When a (10-10)-oriented CoCu surface (space group P6_3/mmc) (8.5 Å film) is calculated with DFT-PBEsol, the computed band gap E_g is 0.00 eV. We ran HSEsol on an antimony-for-sulfur substitution (site 3 of 3) in ZrTiS3Se (space group P3m1) (1 in 12) (remark: doubtful) and found that its total spin moment m_s of the cell is 0.000 μ_B and its largest local magnetic moment (spin contribution) is 0.000 μ_B. We ran DFT-PBE on LaMn2Si2 (space group I4/mmm) and found that its cell volume per atom is 17.1 Å^3/atom. In the lab, it shows a volume of 17.96 Å³/atom (diffraction). When a 2D sheet of SbVSe4 is calculated with DFT-PBEsol, the electronic density of states near the Fermi level (within about 0.4 eV) is 0.529 states/eV per atom, the degree of spin polarisation around E_F is 19.72 % and the largest local magnetic moment (spin contribution) is 0.321 μ_B.